DFT results

r²SCAN predicts that Pd6Au5In [P2/m, No. 10] (remark: doubtful: the average over energy may be far from the value at the Fermi level itself, and can even change the other way) has an electronic density of states near the Fermi level (within about 0.4 eV) of 0.395 states/eV per atom.
LDA+SOC gives 1T-silicon ditelluride a formation energy of 0.02 eV atom⁻¹.
r²SCAN gives Al2PAs [P4/mmm] a theoretical band-gap energy of 0.00 eV.
HSE12 gives CuSnO2 [C2/m, No. 12] (-4.5% biaxial strain in the (010) plane, other dimensions held) a total magnetic moment per atom of 0.00 μ_B/atom.
SCAN gives ZrHfMoN3 [I4mm] (remark: doubtful: it includes the strain energy of another functional's geometry) a formation energy of -1.43 eV atom⁻¹.
r²SCAN gives Ca3CoO [Pm-3m, No. 221] an average volume per atom of 21.6 Å³ per atom.
r²SCAN predicts that TiW3S7Te [P3m1, No. 156] has an electronic density of states near the Fermi level (within about 0.4 eV) of 0.166 states/eV per atom.
HSE06+D3 predicts that PF3 [Ama2] (-1.5% biaxial strain in the (100) plane) has a distance from P to its farthest first-shell neighbor of 1.579 Å and a (100) out-of-plane strain of 0.948 %.
PET-MAD-S 1.6 (machine-learned potential) predicts that WPO5 [C2/c, No. 15] (remark: doubtful: it relaxed to a cell whose proportions differ from the given one's by over 8%) has a lowest optical phonon frequency at Γ (imaginary shown as negative) of 68.77 cm^-1.
PBEsol predicts that CdHfF6 [R-3, No. 148] has an average volume per atom of 18.6 Å³ per atom.
r²SCAN+D3(BJ) gives C24H18N6 [P-1, No. 2] a b lattice parameter of 8.536 Å, a lattice parameter c of 9.440 Å, a volumetric mass density of 1.394 g/cm3, an average distance from each atom to its closest neighbor of 1.155 Å, a smallest first-neighbour distance of carbon of 1.082 Å and a distance from C to its farthest first-shell neighbor of 1.490 Å. In the lab, it shows a = 6.899, b = 8.655, c = 9.67 Å (single crystal, 298 K, single-crystal X-ray diffraction, on the paper's own axes).
HSE06+D3 gives C8H10 [P21/c, No. 14] (at 4 GPa) an a-axis lattice constant of 5.113 Å, a b lattice parameter of 13.32 Å, a lattice parameter c of 8.343 Å, a volumetric mass density of 1.387 g/cm3, an average distance from each atom to its closest neighbor of 1.100 Å and a smallest first-neighbour distance of hydrogen of 1.077 Å. Experiment gives C8H10 (P21/c) a = 5.614, b = 14.97 Å (160 K, X-ray diffraction, on the paper's own axes).
r²SCAN gives Gd2S3-type scandium sesquioxide an average volume per atom of 10.3 Å³ per atom. In the lab, Sc2O3 (Ia-3) shows a volume of 11.80 Å³/atom (diffraction).
r²SCAN gives Ba2MnZn2As2O2 [I4/mmm, No. 139] (spins alternating (001) planes) an electronic density of states near the Fermi level (within about 0.4 eV) of 0.068 states/eV per atom and a max. atomic spin moment ms of 4.335 Bohr magnetons.
MACE-MPA-0+D3(BJ) (machine-learned potential) predicts that GeBiTe3 [R-3, No. 148] has a compression modulus of 33 GPa.
HSE06+D3(BJ) gives C10H8Br2Cl2Sb2Pt [P-1] a theoretical lowest direct bandgap of 0.888 eV.
HSE06 gives La3AgO6 [P2/m] a theoretical band-gap energy of 2.40 eV.
PBEsol gives hafnium zirconate [P21/c, No. 14] a shortest Zr nearest-neighbor distance of 2.093 Å.
MACE-MPA-0 (machine-learned potential) gives HfAu8 [I4/mmm, No. 139] an average volume per atom of 18.3 Å³ per atom.
HSEsol predicts that MnFeS2 [P-4m2, No. 115] (remark: doubtful) has a max. atomic spin moment ms of 3.880 Bohr magnetons.
r²SCAN predicts that V7Rh [I4/mmm, No. 139] (-2% biaxial strain in the (001) plane) has an a-axis lattice constant of 4.125 Å, a lattice parameter c of 12.15 Å, a volumetric mass density of 7.379 g/cm3, an average distance from each atom to its closest neighbor of 2.531 Å, a smallest first-neighbour distance of vanadium of 2.517 Å and a distance from V to its farthest first-shell neighbor of 3.096 Å.
r²SCAN gives Zr3CoSi3 [C2/m, No. 12] an average volume per atom of 16.4 Å³ per atom.
SevenNet-0 (machine-learned potential) predicts that LaYO2Te [I4mm, No. 107] (-0.8% biaxial strain in the (001) plane) has an elastic strain energy of 1.268 meV atom⁻¹ and a ⟨σ∥⟩ (tension positive) of -1.209 GPa.
LDA predicts that C7H5IO2 [P21, No. 4] (at 3 GPa) has a hole effective mass mh* harmonically averaged over directions of 1.260 m_0.